wulfenite (PbMoO₄) / PBEsol / average volume per atom 15 Å^3/atom [experiment: volume 14.90 Å³/atom (diffraction)]
monoclinic BaV₃O₈ (P2₁/m, monoclinic) / WC / calculated max. energy gap near EF 1.588 eV / calculated occupied-unoccupied gap 0.446 eV
hexagonal SnZnSe₂ (P6₃mc, hexagonal), 2D slab, 2 ML / r²SCAN+D3(BJ) (remark: doubtful) / CBM depth below vacuum 5.7 eV
rhombohedral ScSnO₂ (R-3m, rhombohedral) / MACE-MPA-0 (machine-learned potential) / E_f -2.6 eV/atom
cubic ZrB₁₂ (Fm-3m, cubic) / PET-OMat-S (machine-learned potential) / E_f -0.2 eV/atom
Ag2GeSSe2 (Cmc21), (100) surface, 18.2 Å film / r²SCAN / CBM depth below vacuum 4.7 eV
tetragonal CrCo₃ (I4/mmm, tetragonal) / SevenNet-0 (machine-learned potential) / average volume per atom 11 Å^3/atom
Sn3Pt2S10 (P-3m1), neutral Sn interstitial, 45-atom cell / HSE06+D3(BJ) / calculated max. energy gap near EF 0.327 eV / calculated occupied-unoccupied gap 0.000 eV
triclinic PdFeCu₃Ni₂ (P1, triclinic) / HSE06 / net magnetic moment μ 0.7 μB per atom
tetragonal La₂Rh₂In(100) slab (P4/mbm, tetragonal), slab thickness = 3.8 Å / PBEsol / calculated bandgap energy 0.0 eV
WTiMo2Te8 (P-6m2) / rVV10 / electronic density of states near the Fermi level (within about 0.4 eV) 0.314 states/eV per atom
monoclinic Sc₃In₂AlN₆ (P2/m, monoclinic), neutral missing nitrogen atom (V_N) (next to 2 In and 4 Sc), 24-atom supercell, referenced to the pure elements / r²SCAN / formation energy E_f 2.9 eV